According to r2SCANh, a neutral zinc-on-magnesium antisite defect (Zn_Mg) (site 1 of 2) in ZnMgSiO4 (space group C2/m, No. 12) (28-atom simulation cell) has a calculated largest eigenvalue gap in the neighborhood of the Fermi level of 4.704 eV and a calculated gap between the highest occupied and lowest unoccupied levels of 4.704 eV.
At the HSE06 level, the barium calcium magnesium selenide BaCa2MgSe4 (space group Cmcm, No. 63) shows a calculated largest eigenvalue gap in the neighborhood of the Fermi level of 2.812 eV and a calculated gap between the highest occupied and lowest unoccupied levels of 2.812 eV.
According to PBEsol, Zn2Si33C35 (space group R3) (far pair) (remark: doubtful: the moment doesn't fit the electron count, so bands are partly filled on this k-mesh) has a calculated largest eigenvalue gap in the neighborhood of the Fermi level of 1.635 eV and a calculated gap between the highest occupied and lowest unoccupied levels of 0.000 eV.
According to EV93, a neutral Se vacancy (site 7 of 7) in In4Ga4SSe7 (space group P1) (32-atom cell) has a calculated largest eigenvalue gap in the neighborhood of the Fermi level of 0.685 eV and a calculated gap between the highest occupied and lowest unoccupied levels of 0.685 eV.
According to HSE06, the neutral potassium self-interstitial (K_i) in potassium selenide KSe (space group P-62m, No. 189) (36-atom simulation cell) has a calculated largest eigenvalue gap in the neighborhood of the Fermi level of 1.123 eV, a calculated gap between the highest occupied and lowest unoccupied levels of 0.000 eV and a largest on-site spin moment of 0.053 μ_B.
At the HSE06 level, silicon at the aluminum position (Si_Al) (site 1 of 2) in Al2Ga3BAs6 (space group P1, No. 1) (1 out of 4) shows a calculated largest eigenvalue gap in the neighborhood of the Fermi level of 0.896 eV and a calculated gap between the highest occupied and lowest unoccupied levels of 0.000 eV.
At the HSE06 level, a neutral missing phosphorus atom (v_P) in TiBaP2S8 (space group P-3, No. 147) (36-atom simulation cell) shows a calculated largest eigenvalue gap in the neighborhood of the Fermi level of 1.044 eV, a calculated gap between the highest occupied and lowest unoccupied levels of 0.147 eV, a net spin magnetization integrated over the cell of 1 μ_B and a largest on-site spin moment of 0.242 μ_B.
According to HSE06, manganese at the ruthenium position (Mn_Ru) in lithium lanthanum ruthenium oxide LiLa2RuO6 (space group C2/m, No. 12) (1 out of 4) (remark: not the ground state) has a calculated largest eigenvalue gap in the neighborhood of the Fermi level of 0.797 eV, a calculated gap between the highest occupied and lowest unoccupied levels of 0.255 eV, a net spin magnetization integrated over the cell of 11 μ_B and a largest on-site spin moment of 2.723 μ_B.
At the SCAN level, BaOsTeO6 (space group P312) (remark: doubtful) shows a calculated largest eigenvalue gap in the neighborhood of the Fermi level of 0.548 eV.
At the HSE06 level, a neutral missing indium atom (v_In) (site 1 of 4) in a sheet of GaIn2TeSe2 (36-atom simulation cell) shows a calculated largest eigenvalue gap in the neighborhood of the Fermi level of 1.530 eV, a net spin magnetization integrated over the cell of 1 μ_B and a largest on-site spin moment of 0.320 μ_B.
At the evGW0@r2SCAN level, arsenic at the sulfur position (As_S) in corundum-type In2S3 (1 out of 18) shows a calculated largest eigenvalue gap in the neighborhood of the Fermi level of 0.492 eV and a calculated gap between the highest occupied and lowest unoccupied levels of 0.492 eV. In experiments on undoped In2S3 (β, I41/amd), the band gap is 2.0 eV.
At the TASK level, Ca substituting for Cu in stannite Cu2CdSnS4 (space group I-42m) (25% Ca) shows a calculated largest eigenvalue gap in the neighborhood of the Fermi level of 1.175 eV and a calculated gap between the highest occupied and lowest unoccupied levels of 0.000 eV. In the lab, undoped Cu2CdSnS4 (I-42m) shows a band gap of 1.38 eV.
At the HSE06 level, a neutral zinc-on-magnesium antisite defect (Zn_Mg) in magnesium zinc telluride MgZn2Te3 (space group Cmc21, No. 36) (24-atom simulation cell) shows a calculated largest eigenvalue gap in the neighborhood of the Fermi level of 2.246 eV and a calculated gap between the highest occupied and lowest unoccupied levels of 2.246 eV.
At the LAK level, tungsten at the molybdenum position (W_Mo) (site 1 of 2) in zinc molybdenum oxide Zn3Mo2O9 (space group P21/m, No. 11) (1 out of 4) shows a calculated largest eigenvalue gap in the neighborhood of the Fermi level of 3.339 eV and a calculated gap between the highest occupied and lowest unoccupied levels of 3.339 eV.
At the HSE06 level, F substituting for O (site 3 of 3) in MgY2HfO6 (space group P21/c) (1 in 24) shows a calculated largest eigenvalue gap in the neighborhood of the Fermi level of 5.095 eV, a calculated gap between the highest occupied and lowest unoccupied levels of 1.442 eV, a net spin magnetization integrated over the cell of 1 μ_B and a largest on-site spin moment of 0.212 μ_B.
At the PBEsol level, a neutral missing fluorine atom (v_F) (site 3 of 4) in thallium indium titanium fluoride TlInTiF6 (space group Cm, No. 8) (36-atom simulation cell) shows a calculated largest eigenvalue gap in the neighborhood of the Fermi level of 2.571 eV and a calculated gap between the highest occupied and lowest unoccupied levels of 0.000 eV.
At the PBE0-1/3 level, nitrogen at the oxygen position (N_O) (next to 1 Hf and 2 V) in vanadium hafnium titanium oxide V4HfTiO10 (space group Amm2, No. 38) (1 out of 30) shows a calculated largest eigenvalue gap in the neighborhood of the Fermi level of 4.222 eV, a calculated gap between the highest occupied and lowest unoccupied levels of 4.222 eV, a net spin magnetization integrated over the cell of 23 μ_B and a largest on-site spin moment of 1.655 μ_B.
At the HSE06 level, a neutral yttrium-on-zinc antisite defect (Y_Zn) in YIrZn4 intermetallic (space group F-43m, No. 216) (24-atom simulation cell) shows a calculated largest eigenvalue gap in the neighborhood of the Fermi level of 0.775 eV and a calculated gap between the highest occupied and lowest unoccupied levels of 0.000 eV.
At the HSE06 level, Cl substituting for O (next to 4 Gd) in Gd2Zr2O7 (space group Fd-3m) (1 in 28) shows a calculated largest eigenvalue gap in the neighborhood of the Fermi level of 4.949 eV and a calculated gap between the highest occupied and lowest unoccupied levels of 0.000 eV.
At the HSE06 level, the neutral thallium self-interstitial (Tl_i) in CsNaTlBi intermetallic (space group R3m, No. 160) (32-atom simulation cell) shows a calculated largest eigenvalue gap in the neighborhood of the Fermi level of 0.665 eV, a calculated gap between the highest occupied and lowest unoccupied levels of 0.000 eV and a largest on-site spin moment of 0.117 μ_B.
According to r2SCANh, sulfur at the oxygen position (S_O) in WCs2O2F4 (space group C2/m, No. 12) (1 out of 8) has a calculated largest eigenvalue gap in the neighborhood of the Fermi level of 3.007 eV and a calculated gap between the highest occupied and lowest unoccupied levels of 3.007 eV.
According to HSEsol, HfFeZn4 intermetallic (space group F-43m, No. 216) (remark: doubtful: a missing or small moment may come from starting with too little spin, or none) has a calculated largest eigenvalue gap in the neighborhood of the Fermi level of 0.337 eV and a calculated gap between the highest occupied and lowest unoccupied levels of 0.337 eV.
According to HSE06, a neutral Ge-on-Te antisite (next to 1 Ag, 2 Ge and 3 La) in LaAgGeTe3 (space group P21/m) (24-atom cell) has a calculated largest eigenvalue gap in the neighborhood of the Fermi level of 0.625 eV and a calculated gap between the highest occupied and lowest unoccupied levels of 0.197 eV.
According to EV93, selenium at the oxygen position (Se_O) (site 6 of 6) in lutetium hafnium oxide Lu4Hf3O12 (space group P-1, No. 2) (1 out of 24) has a calculated largest eigenvalue gap in the neighborhood of the Fermi level of 3.728 eV and a calculated gap between the highest occupied and lowest unoccupied levels of 3.728 eV.
At the HSE06 level, Al3InP2As2 (space group Pm, No. 6) shows a calculated largest eigenvalue gap in the neighborhood of the Fermi level of 1.712 eV and a calculated gap between the highest occupied and lowest unoccupied levels of 1.712 eV.
According to HSE06, tantalum at the hafnium position (Ta_Hf) in ordered Hf0.5Zr0.5O2 (space group I41md, No. 109) (1 out of 4) has a calculated largest eigenvalue gap in the neighborhood of the Fermi level of 4.132 eV, a calculated gap between the highest occupied and lowest unoccupied levels of 1.217 eV and a net spin magnetization integrated over the cell of 1 μ_B.
According to HSE06, a neutral missing zinc atom (v_Zn) (site 3 of 3) in magnesium cadmium zinc telluride MgCd2Zn3Te6 (space group Cm, No. 8) (36-atom simulation cell) has a calculated largest eigenvalue gap in the neighborhood of the Fermi level of 1.920 eV and a calculated gap between the highest occupied and lowest unoccupied levels of 0.000 eV.
At the DSH level, tellurium at the sulfur position (Te_S) (site 2 of 2) in Ag2B2S3Se (space group C2, No. 5) (1 out of 12) shows a calculated largest eigenvalue gap in the neighborhood of the Fermi level of 2.692 eV and a calculated gap between the highest occupied and lowest unoccupied levels of 2.692 eV.
At the PBEsol level, Al5GaN4P2 (space group Cm, No. 8) shows a calculated largest eigenvalue gap in the neighborhood of the Fermi level of 0.215 eV and a calculated gap between the highest occupied and lowest unoccupied levels of 0.215 eV.
According to PBEsol, phosphorus at the oxygen position (P_O) (site 1 of 2) in magnesium scandium niobium oxide Mg2ScNbO6 (space group R3, No. 146) (1 out of 24) (remark: doubtful) has a calculated largest eigenvalue gap in the neighborhood of the Fermi level of 1.253 eV.
According to HSE06, silicon at the indium position (Si_In) in indium gallium aluminum antimonide InGaAl2Sb4 (space group I-4, No. 82) (1 out of 5) has a calculated largest eigenvalue gap in the neighborhood of the Fermi level of 1.125 eV and a calculated gap between the highest occupied and lowest unoccupied levels of 0.000 eV.
According to HSE06, silicon at the oxygen position (Si_O) (site 8 of 8) in triclinic TaBiO4 (1 out of 16) has a calculated largest eigenvalue gap in the neighborhood of the Fermi level of 1.627 eV and a calculated gap between the highest occupied and lowest unoccupied levels of 1.627 eV. Experimentally, undoped TaBiO4 (P-1) has a band gap of 3.06 eV (powder, UV-vis diffuse reflectance).